DFT results

r2SCAN gives Co3La2As4 (space group P-4m2, no. 115) a band centre from the Fermi level (filled shells, As 4s) of -11.47 eV, an electrons per atom (filled shells, As 4p) of 3.6 and a band centre from the Fermi level (filled shells, As 4p) of -3.77 eV.
HSE06 predicts that Mn4Si7 (space group P-4c2) has a computed least direct gap of 1.32 eV. In experiments on Mn4Si7 (P-4c2), the smallest direct gap is 0.9 eV (film, optical absorption).
HSE06 predicts that AuNiSr2N (space group P4/mmm, no. 123) has a computed band gap with spin-orbit coupling of 0.00 eV.
r2SCAN + SOC gives C9H7NO4Zn (space group C2/c, no. 15) a valence spin splitting of 0.00 meV, a valence spin splitting coefficient α of 0.00 eV Å, a conduction spin splitting of 0.00 meV and a conduction spin splitting coefficient α of 0.00 eV Å.
r2SCAN predicts that SrP2O6 (space group P21/c, no. 14) has a distance to the next valence band of 0.00 eV.
r2SCAN gives SnIr2Y6 (space group Immm, no. 71) an interband ε2 (0.5 eV) of 52, an interband ε2 (0.75 eV) of 41, an interband ε2 (1 eV) of 29, an interband ε2 (1.25 eV) of 28, an interband ε2 (1.5 eV) of 23 and an interband ε2 (2 eV) of 19.
r2SCAN gives Pt8La2Si (space group Amm2, no. 38) a field gradient Vzz (La) of 5.44 ×10²¹ V/m², a field gradient's asymmetry (La) of 0.11, a quadrupole coupling size (La) of 27.1 MHz, a highest NQR line (La) of 5.80 MHz, a field gradient Vzz (Si) of 2.82 ×10²¹ V/m² and a field gradient's asymmetry (Si) of 0.84.
HSE06 gives ReOF2 (space group C2/m) a computed band gap of 0.0 eV.
r2SCAN+rVV10 shifted to the HSE06 gap predicts that NiS2 (space group R-3m, no. 166) has a refractive index at long wavelengths of 4.20, an electronic permittivity of 17.7, a refractive index at 589 nm of 4.19, a birefringence at long wavelengths of 1.305, a birefringence at 589 nm of 0.869 and an onset of direct absorption at 1 per μm of 1.05 eV.
r2SCAN gives double perovskite TaLuSr2O6 a mean electron mass of 0.92 m_e.
r2SCAN+rVV10 shifted to the HSE06 gap gives Li2FrI3 (space group P-4m2, no. 115) an onset of direct absorption at 1 per μm of 4.94 eV, a computed onset above band gap of 0.04 eV, an onset of direct absorption at 10 per μm of 5.76 eV, a direct absorption at 589 nm of 0.00 per μm and an efficiency of an ideal solar cell 0.5 μm thick by direct absorption of 0.0 %.
r2SCAN predicts that TiPdAu2 (space group Pmmn) has a shear modulus of 60.3 GPa, a Young's modulus of 162 GPa, a Poisson ratio of 0.34, a density of 14.1 g/cm³, a hydrostatic bulk modulus of 173 GPa and a universal anisotropy index of 0.44.
r2SCAN gives PdMgAs (space group P4/nmm, no. 129) a plasma frequency of 4.36 eV, a rms Fermi velocity of 5.29 ×10⁵ m/s, a resistivity times mean free path of 14.1 ×10⁻¹⁶ Ω m², a lowest plasma frequency of 4.24 eV, a highest plasma frequency of 4.58 eV and a resistivity times mean free path along best axis of 13.2 ×10⁻¹⁶ Ω m².
r2SCAN+rVV10 shifted to the HSE06 gap gives CsHIF (space group Cm, no. 8) a refractive index at long wavelengths of 1.68, an electronic permittivity of 2.84, a refractive index at 589 nm of 1.71, a birefringence at long wavelengths of 0.086, a birefringence at 589 nm of 0.092 and a Abbe number of 32.
r2SCAN predicts that Mg2CaSr3Ba2Si4O16 (space group P3m1, no. 156) has an energy of formation of -3.3 eV/atom.
r2SCAN predicts that ZnNb3Ta4 (space group P4/mmm, no. 123) has a states at the Fermi level of 1.12 per eV per atom.